{"formula": "Fe2RuZn3", "sg": "P4/mmm", "case": "at the lattice parameters of Fe2RuAl3", "xc": "r2SCAN meta-GGA", "remark": "doubtful: it relaxed to a cell whose proportions differ from the given one's by over 8%", "computed band-gap energy [eV]": 0.00}
{"formula": "Fr2KScBr2Cl4", "sg": "I4/mmm", "xc": "PBE0", "computed band-gap energy [eV]": 5.96}
{"formula": "ZnTe", "sg": "F-43m", "case": "+3% shear strain between [001] and [110]", "measured": "unstrained ZnTe (F-43m): band gap = 2.26 eV (bulk)", "xc": "HSE06 hybrid DFT", "computed band-gap energy [eV]": 2.13}
{"formula": "strontium thioaluminate", "sg": "I422", "case": "(110) plane strained biaxially by +1.6%, remaining dimensions unchanged", "xc": "QSGW", "computed band-gap energy [eV]": 5.91}
{"formula": "TaV5", "sg": "Cmmm", "xc": "HSE06 hybrid DFT", "computed band-gap energy [eV]": 0.00}
{"formula": "V2CrW3Pt6", "sg": "C2/m", "xc": "HISS", "remark": "not the ground state", "computed band-gap energy [eV]": 0.00}
{"formula": "Zr3Cu2", "sg": "I4/mmm", "case": "at 4 GPa", "xc": "HSEsol", "computed band-gap energy [eV]": 0.00}
{"formula": "akimotoite (magnesium metasilicate)", "measured": "MgSiO3 (enstatite, Pbca): band gap = 8.8 eV (300 K, normal-incidence specular reflectance)", "xc": "BLYP", "computed band-gap energy [eV]": 6.44}
{"formula": "Ru2Pt", "sg": "P-6m2", "xc": "rSCAN", "computed band-gap energy [eV]": 0.00}
{"formula": "silver aluminium sulfide", "sg": "R-3m", "case": "(0001) plane strained biaxially by +2%", "measured": "AgAlS2 (I-42d): band gap = 3.19 eV (the energy of the direct band-edge exciton, at 300 K, by thermoreflectance spectroscopy, on a single crystal)", "xc": "DD-RSH-CAM", "computed band-gap energy [eV]": 3.08}
{"formula": "Ti4WRu", "sg": "P4/mmm", "xc": "HSE06 hybrid DFT", "computed band-gap energy [eV]": 0.00}
{"formula": "In4GaBP6", "sg": "C222", "xc": "HSE06 hybrid DFT", "computed band-gap energy [eV]": 1.36}
{"formula": "Sc2CS", "sg": "R3m", "case": "+2% biaxial strain in the (0001) plane", "xc": "LDA (VWN)", "remark": "doubtful: the gap is so narrow that the bands may be crossed or inverted", "computed band-gap energy [eV]": 0.05}
{"formula": "PdSi2", "sg": "Fm-3m", "xc": "HSE12+SOC", "computed band-gap energy [eV]": 0.00}
{"formula": "tantalum(IV) sulfide", "sg": "R-3m", "case": "-2.4% strain applied along the [1-100] axis", "xc": "optPBE-vdW", "computed band-gap energy [eV]": 0.00}
{"formula": "Nb8Tl", "sg": "Fmmm", "case": "at the lattice parameters of Nb8Al", "xc": "HSE06 hybrid DFT", "computed band-gap energy [eV]": 0.00}
{"formula": "LaAlPAs", "sg": "R3m", "xc": "r2SCAN meta-GGA", "computed band-gap energy [eV]": 1.57}
{"formula": "MnNi3Ga2", "sg": "P-3m1", "xc": "DFT-LDA", "computed band-gap energy [eV]": 0.00}
{"formula": "tetragonal PbTiO3", "sg": "P4mm", "case": "+1% uniaxial strain along [100]", "xc": "evGW0@r2SCAN", "computed band-gap energy [eV]": 3.98}
{"formula": "CoNi3", "sg": "R-3m", "case": "(0001) plane strained biaxially by +1.6%", "xc": "HISS", "remark": "doubtful: it relaxed to a cell whose proportions differ from the given one's by over 8%", "computed band-gap energy [eV]": 0.00}
{"formula": "TiSe", "sg": "P-6m2", "case": "on the lattice of TiS", "xc": "HSE06 hybrid DFT", "computed band-gap energy [eV]": 0.00}
{"formula": "Y2Ag2Se3S", "sg": "Cm", "xc": "HISS", "computed band-gap energy [eV]": 3.10}
{"formula": "arsenic selenide", "sg": "P-3m1", "measured": "As2Se3 (amorphous): optical gap = 1.76 eV (300 K, liquid quenched)", "xc": "vdW-DF2", "computed band-gap energy [eV]": 0.37}
{"formula": "CdZn3S3Te", "sg": "Cm", "case": "+1.5% strain applied along the [100] axis", "xc": "revPBE0", "computed band-gap energy [eV]": 1.85}
{"formula": "In5P2AsBi2", "sg": "R3m", "xc": "HISS", "computed band-gap energy [eV]": 0.00}
{"formula": "zinc-blende indium(III) antimonide", "measured": "band gap = 0.18 eV (sphalerite, at Γ)", "xc": "BEEF-vdW", "computed band-gap energy [eV]": 0.00}
{"formula": "MgCN2", "sg": "Pnma", "xc": "DFT-LDA", "computed band-gap energy [eV]": 4.25}
{"formula": "MnPtF6", "sg": "R-3", "xc": "HISS", "computed band-gap energy [eV]": 4.96}
{"formula": "YGaSi2", "sg": "P4/mmm", "case": "on the lattice of YGaAl2", "xc": "HSE06 hybrid DFT", "computed band-gap energy [eV]": 0.00}
{"formula": "BiF3", "sg": "Cmcm", "xc": "HSE06 hybrid DFT", "computed band-gap energy [eV]": 6.40}
{"formula": "In2Al2As3Sb", "sg": "R3m", "case": "uniaxial strain ∥ [1-100]: +3%, transverse dimensions constant", "xc": "HSE06 hybrid DFT", "computed band-gap energy [eV]": 0.00}
{"formula": "PbSn", "sg": "R-3m", "xc": "LDA+SOC", "computed band-gap energy [eV]": 0.00}